According to GGA-PBE, tetragonal MnFe3Ni4 (space group #139) (under uniaxial strain of +0.5% in the [001] direction) has a net spin moment of 1.7 μ_B/atom.

At the AM05 level, gamma′-Fe4C (under uniaxial strain of +0.8% in the [110] direction) shows a net spin moment of 1.6 μ_B/atom.

At the GGA-PBEsol level, hexagonal BiNi (space group #194) (same cell size and shape as BiPd) shows a net spin moment of 0.0 μ_B/atom.

According to GGA-PBEsol, cubic SrVO3 (remark: doubtful) has a net spin moment of 0.1 μ_B/atom.

At the r²SCAN level, monoclinic VIr2NbO8 (space group #6) shows a net spin moment of 0.1 μ_B/atom.

At the LDA+U level, rhombohedral Li2Mn3GaO8 (space group #166) (pressure: 16 GPa) shows a net spin moment of 0.7 μ_B/atom.

At the r²SCAN level, rhombohedral Cr3Co2ZnO8 (space group #166) shows a net spin moment of 0.1 μ_B/atom.

According to GGA-PBE, hexagonal Zr2Fe3Ge (space group #194) (AFM stacking of FM (0001) layers) has a net spin moment of 0.0 μ_B/atom.

At the r²SCAN level, tetragonal Co3BN3 (space group #123) (remark: not the ground state) shows a net spin moment of 0.9 μ_B/atom.

According to r²SCAN, FeCoPtNi (space group Pmm2) (+1.6% uniaxial strain along [010], other dimensions held) has a net spin moment of 1.5 μ_B/atom. When unstrained Fe0.25Co0.25Ni0.25Pt0.25 (alloy, Fm-3m) is measured, the saturation moment per atom is 1.456 μB (50 K, isothermal magnetization curve).

At the PW91+U level, La2CoTiO6 (space group P4/mmm) shows a net spin moment of 0.3 μ_B/atom.

According to r²SCAN, trigonal Co9Pd5 (space group #156) has a net spin moment of 1.3 μ_B/atom.